DFT results

- orthorhombic CsPbBr₃, (010) facet, t_film = 4.5 Å: GGA-PBEsol ionization potential 6.35 eV; vs measured: CsPbBr3 (orthorhombic perovskite, Pnma): ionisation energy = 5.61 eV (film, UPS)
- rhombohedral Li₂NbBiO₆ (R3̄), (112̄0) facet, t_film = 7.8 Å: GGA-PBEsol ionization potential 7.04 eV
- rhombohedral AlInO₃ (R3c), (112̄0) facet, t_film = 10.4 Å: HSE06@PBE ionization potential 7.86 eV
- ZnBr₂, 2D sheet: r²SCAN ionization potential 7.39 eV
- orthorhombic Mg₂ZnO₃ (Immm), (001) facet, t_film = 18.1 Å: GGA-PBE ionization potential 4.39 eV
- InGaS2 (R3m), sheet, 3 layers: PBEsol+D3 (remark: doubtful) ionization potential 5.34 eV
- orthorhombic ordered AlP₀.₄As₀.₄Sb₀.₂ (Imm2), (010) facet, t_film = 6.0 Å: LAK ionization potential 5.02 eV
- Ga3AsSb2 (I-4m2), (100) surface, 4.2 Å film: GGA-PBEsol ionization potential 4.82 eV
- monoclinic ordered InSe₀.₇₅S₀.₂₅ (Cm), 2D sheet, 2 layers thick: PBE+D3(BJ) (remark: doubtful) ionization potential 5.82 eV
- monoclinic FeC₂N₂Te₂ (C2/m), 2D sheet, 1-layer-thick film: rev-vdW-DF2 ionization potential 4.62 eV
- trigonal GaAl₂As₂P (P3m1), (112̄0) facet, t_film = 5.9 Å: GGA-PBEsol ionization potential 5.37 eV
- α-quartz SiO₂ (P3₁21), (0001) facet, t_film = 9.1 Å: PW91 ionization potential 8.44 eV; vs measured: SiO2 (amorphous): ionisation energy = 9.4 eV
- trigonal ordered Mg₀.₅Cd₀.₅Se (P3m1), (112̄0) facet, t_film = 8.6 Å: DFT-LDA ionization potential 6.20 eV
- orthorhombic MgCdHgTe₃ (Imm2), (010) facet, t_film = 6.9 Å: HSE06@PBE ionization potential 5.66 eV
- orthorhombic GeS (Pnma), sheet, 2 layers: revPBE ionization potential 4.80 eV; vs measured: GeS (orthorhombic layered, Pnma): ionisation energy = 5.74 eV (XPS)
- CdGeBr₄Cl₂, 2D sheet: GGA-PBEsol ionization potential 7.06 eV
- monoclinic BiSbSTe₂ (Cm), (010) facet, t_film = 8.4 Å: HSE06+D3(BJ) ionization potential 4.98 eV
- Si3CGe2 (Imm2), (100) surface, 9.0 Å film: GGA-PBE ionization potential 4.82 eV
- zinc-blende GaAs (F-43m), (110) surface, 8.1 Å film: GGA-PBEsol ionization potential 4.93 eV; vs measured: ionisation energy = 5.5 eV (zinc blende, single crystal, (110) face, cleaved in UHV)
- InN, (10-10) film, about 12 Å thick: PBE0@PBE ionization potential 6.16 eV
- rhombohedral ordered Ga₀.₂₅Al₀.₇₅Sb (R3m), (112̄0) facet, t_film = 4.4 Å: HSE ionization potential 5.48 eV
- Si₃N₄, thin (0001)-oriented layer, thickness: approx. 7 Å: SCAN ionization potential 5.95 eV
- monoclinic ordered BiSbSe₀.₅Te₂.₅ (Cm), 2D sheet, 1-layer-thick film: r²SCAN+rVV10+SOC ionization potential 5.18 eV
- hexagonal GaN, (101̄0) facet, t_film = 8.4 Å: r²SCAN ionization potential 5.88 eV; vs measured: GaN (P63mc): ionisation energy = 7.5 eV (p-type; sum of electron affinity and band gap)